Computed values

zinc phosphide (space group Ia3̄); PBE; calculated smallest valence-to-conduction band gap at the same k-point 0.381 eV [experiment: Zn3P2 (P42/nmc): band gap 1.51 eV (300 K)]
Ge₃Si (space group P3m1), -1% axial strain in the [0001] direction; HSE06; calculated smallest valence-to-conduction band gap at the same k-point 0.540 eV
LuYO₃ (space group P3m1), -1% (0001) biaxial strain; HSE06; calculated smallest valence-to-conduction band gap at the same k-point 6.135 eV
SnGeO₂ (space group Cmc2₁); LDA; calculated smallest valence-to-conduction band gap at the same k-point 2.082 eV